Simulation summary

## cubic Cs₂LiSbI₆ [Fm3̄m, no. 225]
LDA results
orientationally averaged effective hole mass (harmonic average): 0.758 mₑ

## WTaS3Te, sheet
PBEsol results
remark: doubtful
workfunction: 5.76 eV

## hexagonal LaHgGa [P6̄m2, no. 187]
SevenNet-0 (machine-learned potential) results
lowest q = 0 optical phonon frequency ν_opt (minus sign if imaginary): 36.43 cm-1

## fluorite-type PtAl₂, under biaxial strain of +2% in the (001) plane, other dimensions fixed
PBEsol results
electronic DOS in a window of about ±0.2 eV centered on the Fermi energy: 0.406 states/eV per atom
mean magnitude of the group velocity on the Fermi surface: 9.704 10⁵ m/s
strain energy Es: 12.25 meV/atom
average in-plane normal stress (+ tensile, − compressive): 5.449 GPa

## ilmenite-type MnSnO₃, (0001)-plane biaxial strain: +3%
PBE results
lattice parameter a: 5.582 angstrom
unit-cell edge length c: 14.22 angstrom
density ρ: 5.756 g cm⁻³
mean nearest-neighbour distance: 2.115 angstrom
minimum first-shell coordination distance d_min of Sn: 2.108 angstrom
maximum first-shell Sn–neighbour separation r_max: 2.177 angstrom
observed: unstrained MnSnO3 (R-3): a = 5.359, c = 14.505 Å (diffraction)

## MoSi2-type AlAu₂
PBEsol results
electronic DOS in a window of about ±0.2 eV centered on the Fermi energy: 0.239 states/eV per atom
mean magnitude of the group velocity on the Fermi surface: 11.41 10⁵ m/s
temperature of fusion (T_fus): 790.8 K
observed: AlAu2 (phase not stated): melting point 897 K

## K3CuMnO4 [Cmcm]
r2SCAN results
magnetic moment: 0.45 μ_B/atom

## orthorhombic In₃GaP₃As [Amm2, no. 38]
PBEsol results
formation energy: -0.24 eV per atom

## SnGe3Te4 [Cm]
r2SCAN results
lattice parameter a: 7.828 angstrom
b-axis length: 4.258 angstrom
unit-cell edge length c: 14.38 angstrom
density ρ: 6.014 g cm⁻³
mean nearest-neighbour distance: 2.838 angstrom
β angle of the conventional unit cell: 102.6 °

## orthorhombic InGa₂N₃ [Imm2, no. 44], pressure: 1 GPa
PBEsol results
lattice parameter a: 3.272 angstrom
b-axis length: 9.865 angstrom
unit-cell edge length c: 4.662 angstrom
density ρ: 6.539 g cm⁻³
mean nearest-neighbour distance: 1.973 angstrom
N-site bond length averaged over the 4 nearest neighbours: 2.016 angstrom

## orthorhombic Sn₅Ge₃O₈ [Imm2, no. 44], under biaxial strain of +2.25% in the (001) plane, other dimensions fixed
r2SCAN+rVV10 results
average electron effective mass: 0.28 mₑ

## ScGaO3 [R32]
MACE-MPA-0 (machine-learned potential) results
VRH shear modulus G: 76.41 GPa
Young's modulus (Voigt–Reuss–Hill average): 200.4 GPa
stiffness matrix element C11: 304.9 GPa
stiffness matrix element C12: 140.8 GPa
stiffness matrix element C13: 112.1 GPa
stiffness matrix element C33: 264.6 GPa

## TiMn2NbO8 [Cmmm], on the lattice of TiV2NbO8
r2SCAN results
magnetic moment: 0.58 μ_B/atom

## Sn4SiGe5 [Imm2], +3% biaxial strain in the (001) plane
r2SCAN results
lattice parameter a: 4.374 angstrom
b-axis length: 4.378 angstrom
unit-cell edge length c: 29.46 angstrom
density ρ: 5.099 g cm⁻³
mean nearest-neighbour distance: 2.602 angstrom
minimum first-shell coordination distance d_min of Sn: 2.631 angstrom

## orthorhombic NbZr₃O₈ [Pmm2, no. 25]
PBEsol results
remark: doubtful: it includes the strain energy of another functional's geometry
formation energy: -3.22 eV per atom

## rhombohedral IrCo₃GeSi₃ [R3, no. 146], pressure: 7.5 GPa
PBE results
lattice parameter a: 6.371 angstrom
unit-cell edge length c: 7.921 angstrom
density ρ: 9.410 g cm⁻³
mean nearest-neighbour distance: 2.346 angstrom
minimum first-shell coordination distance d_min of Si: 2.334 angstrom
maximum first-shell Si–neighbour separation r_max: 2.929 angstrom

## orthorhombic PbV₂O₆ [Pnma, no. 62], under +2.4% shear between [001] and [010]
HSE06 results
computed Eg: 3.18 eV
observed: unstrained PbV2O6 (Pnma): band gap 2.6 eV

## orthorhombic BaPbTi₂O₆ [Pmm2, no. 25], (100)-plane biaxial strain: -1.5%
AM05 results
remark: doubtful: it relaxed to a cell whose proportions differ from the given one's by over 8%
orientationally averaged effective hole mass (harmonic average): 1.214 mₑ
strain energy Es: 3.629 meV/atom
average in-plane normal stress (+ tensile, − compressive): -2.895 GPa

## monoclinic SnSi₂O₆ [C2, no. 5], uniaxially strained by +2% along [001]
PBEsol results
average electron effective mass: 0.57 mₑ

## orthorhombic PtNiGeSi [Pmn2₁, no. 31], uniaxially strained by +1.6% along [001]
PBEsol results
average volume per atom: 14.2 Å³ per atom

## rhombohedral Cd₃Zn₂S₄Se [R3m, no. 160]
revPBE+D3(BJ) results
lowest q = 0 optical phonon frequency ν_opt (minus sign if imaginary): 23.29 cm-1

## tetragonal Li₂TaNbO₆ [P4/m, no. 83], pressure: 6 GPa
PBE results
lattice parameter a: 5.341 angstrom
unit-cell edge length c: 3.907 angstrom
density ρ: 5.718 g cm⁻³
mean nearest-neighbour distance: 2.041 angstrom
minimum first-shell coordination distance d_min of Li: 2.347 angstrom
maximum first-shell Li–neighbour separation r_max: 2.347 angstrom

## orthorhombic K₃AuH₄O₄ [Imm2, no. 44]
SevenNet-l3i5 (machine-learned potential) results
lowest q = 0 optical phonon frequency ν_opt (minus sign if imaginary): -211.0 cm-1

## tetragonal BaCaNb₂O₆ [P4/mmm, no. 123]
PBE results
average volume per atom: 13.5 Å³ per atom

## B2 MgLu [Pm3̄m, no. 221]
PBEsol results
density ρ: 6.649 g cm⁻³
mean nearest-neighbour distance: 3.186 angstrom
lattice parameter a: 3.678 angstrom
Lu-site bond length averaged over the 8 nearest neighbours: 3.186 angstrom
observed: a = 3.727 Å (diffraction)

## rutile VO2 [P42/mnm], spins alternating (001) planes
PBE results
remark: doubtful: the cell isn't fully relaxed
electronic DOS in a window of about ±0.4 eV centered on the Fermi energy: 0.778 states/eV per atom
largest on-site spin moment: 0.236 μB
energy relative to the solution obtained from ferromagnetic initial spins: 105.7 meV per V atom

## rhombohedral AlBAs₂ [R3m, no. 160], uniaxially strained by +3% along [0001]
PET-OMAD-S (machine-learned potential) results
lowest q = 0 optical phonon frequency ν_opt (minus sign if imaginary): 75.73 cm-1

## trigonal HfTiSn₃S₅Se₅ [P3m1, no. 156], under biaxial strain of -2.25% in the (0001) plane, other dimensions fixed
PBE+D3(BJ) results
computed Eg: 0.00 eV

## AgBiO2 [P4mm], at 1.5 GPa
PET-OMAD-S (machine-learned potential) results
lowest q = 0 optical phonon frequency ν_opt (minus sign if imaginary): 105.6 cm-1

## monoclinic BiSbSeTe₂ [C2/m, no. 12], C2/m ordered phase, 56% dissimilar pairs
LDA results
average volume per atom: 30.1 Å³ per atom

## Mn₂FeO₆, 2D sheet
vdW-DF-cx results
remark: not the ground state
workfunction: 7.26 eV

## cubic WSiO₄ [F4̄3m, no. 216]
MACE-MPA-0 (machine-learned potential) results
remark: without LO-TO splitting
highest-frequency Γ mode without LO–TO splitting: 1014 cm-1